DFT results

| Compound | Space group | System | Method | Remark | Result | measured |
|---|---|---|---|---|---|---|
| Co | P4₁32 | biaxial ε∥ = -3.6%, (001) plane | DFT-PBEsol | - | magnetic moment per atom 1.6 Bohr magnetons per atom | unstrained Co (phase not stated): saturation moment per atom = 1.72 μB (at absolute zero) |
| beta-Sn | I41/amd | +2.4% uniaxial strain along [001] | DFT-PBEsol | - | computed bandgap 0.0 eV | unstrained Sn (I41/amd): band gap = 0 eV (a metal, no gap) |
| Br5 Cs2 O1 Ta1 | I4mm | under an applied pressure of 6 GPa | DFT-PBEsol | - | atomic volume 26 A^3/atom | - |
| kesterite-type Cu₂ZnSnSe₄ | - | ε_biax = +2.25% in the (110) plane, all other strains zero | SG4 | - | computed bandgap 0.0 eV | unstrained Cu2ZnSnSe4 (tetragonal, I-4): band gap = 1.0 eV |
| Ga1 Pt3 Y4 | Pmm2 | biaxial ε∥ = +1%, (001) plane | DFT-HSE06 | - | computed bandgap 0.0 eV | - |
| Ir2 Ni1 Si2 | P3̄m1 | - | PET-OMat-S (machine-learned potential) | - | compression modulus 216 GPa | - |
| Al2 Ga2 S5 Se1 | C2 | - | DFT-HSE06 | - | computed smallest direct gap 2.347 eV; reciprocal of the direction-averaged inverse hole effective mass 0.616 m_0 | - |
| Gd1 Mg2 Pt9 | R3̄m | same cell size and shape as Mg₂GdNi₉ | PBEsol+SOC | doubtful | magnetic moment per atom 0.6 Bohr magnetons per atom | - |
| Al1 Fe1 | Pm3̄m | - | DFT-r2SCAN | - | D(E) averaged from about 0.2 eV below to about 0.2 eV above EF 1.056 states/eV per atom; Fermi velocity averaged over the Fermi surface 3.174 10⁵ m/s; electron spin polarization in an energy window around EF -81.93 %; maximum local spin moment 0.826 Bohr magnetons; energy relative to the Pnma phase 77.86 meV per atom | ordered moment = 0 μB (for Fe) |
| Co4 Fe3 Ga2 | P3̄m1 | - | SevenNet-l3i5 (machine-learned potential) | - | compression modulus 154 GPa | - |
| C3 Ge1 Si1 | Imm2 | under an applied pressure of 5 GPa | DFT-PBEsol | - | computed bandgap 0.0 eV | - |
| CeBiTe | P4/nmm | -1.5% biaxial strain in the (100) plane | DFT-HSE06 | - | computed bandgap 0.0 eV | - |
| B1 Ca1 O5 Sb1 | P3₁21 | - | LAK | - | computed smallest direct gap 2.172 eV | - |
| Ag2 Ca1 Li2 P2 | R3̄m | - | DFT-r2SCAN | - | atomic volume 17 A^3/atom | - |
| WAl5 | R32 | +2% biaxial strain in the (10-10) plane | DFT-HSE06 | - | D(E) averaged from about 0.2 eV below to about 0.2 eV above EF 0.260 states/eV per atom; elastic strain energy 11.11 meV per atom; avg. in-plane stress (+ = tension) 5.795 GPa | - |
| Sn1 Ti3 | Pm3̄m | biaxial ε∥ = +1.6%, (001) plane | DFT-r2SCAN | - | atomic volume 18 A^3/atom | - |
| Fe5 Ga2 Ge1 | I4/mmm | - | DFT-r2SCAN | - | D(E) averaged from about 0.2 eV below to about 0.2 eV above EF 0.793 states/eV per atom; electron spin polarization in an energy window around EF -49.05 %; maximum local spin moment 2.661 Bohr magnetons | - |
| Ru2Pt7 | P-31m | - | HISS | - | atomic volume 15 A^3/atom | - |
| C₈H₁₈N₂Te₄ | C2/m | - | HSE06+D3(BJ) | - | computed bandgap 1.5 eV | - |
| Al2 Fe3 Ge1 | R3̄m | - | PET-OMat-S (machine-learned potential) | not the ground state; without LO-TO splitting | highest-frequency Γ mode without LO–TO splitting 413 cm^-1 | - |
| VCr2B4 | Immm | - | DFT-PBEsol | - | D(E) averaged from about 0.2 eV below to about 0.2 eV above EF 0.600 states/eV per atom | - |
| Ga4 O12 Sc1 Y3 | Pm | - | MACE-MPA-0 (machine-learned potential) | - | softest optical mode frequency at q = 0 (negative if unstable) 98.45 cm^-1 | - |
| Zr2MnCu | Immm | - | DFT-r2SCAN | - | lattice constant a 6.400 Å; b 6.447 Å; unit-cell edge length c 12.89 Å; mass density 7.518 g/cm3; ⟨dNN⟩ 2.760 Å; minimum distance from Cu to its nearest neighbors 2.775 Å | - |
| RbAuF4 | P4/mmm | at 2.5 GPa | DFT (LDA) | - | D(E) averaged from about 0.2 eV below to about 0.2 eV above EF 0.155 states/eV per atom | - |
| Ag3 Al2 In1 Se6 | I4̄2d | - | SG4 | doubtful: it includes the strain energy of another functional's geometry | ΔE relative to the I4̄ configuration 0.988 meV per atom | - |
| Cd1 N1 Zn1 Zr4 | P1̄ | - | DFT-HSE06 | - | D(E) averaged from about 0.4 eV below to about 0.4 eV above EF 0.555 states/eV per atom | - |
| Hf1 N2 Si1 Ti4 | P6̄m2 | - | vdW-DF3-opt2 | - | atomic volume 13 A^3/atom | - |
| Cd7 S5 Se2 | C2/m | - | DFT-PBEsol | - | computed bandgap 0.0 eV | - |
| TaW4 | I4/m | - | DFT-r2SCAN | - | lattice constant a 7.139 Å; unit-cell edge length c 3.189 Å; mass density 18.73 g/cm3; ⟨dNN⟩ 2.753 Å | - |
| In1 Si1 Te3 | - | 2D slab, biaxial in-plane strain ε = +3% | GLLB-SC | - | computed bandgap 1.5 eV | - |
| Bi1 K2 O4 Sb1 | C2 | - | DFT-PBEsol | - | atomic volume 19 A^3/atom | - |
| Ca1 Mn1 O3 | Cmcm | - | DFT-HSE06 | - | computed bandgap 2.8 eV | Ca1 Mn1 O3 (Pnma): optical gap = 1.55 eV (at room temperature, from the onset of optical conductivity) |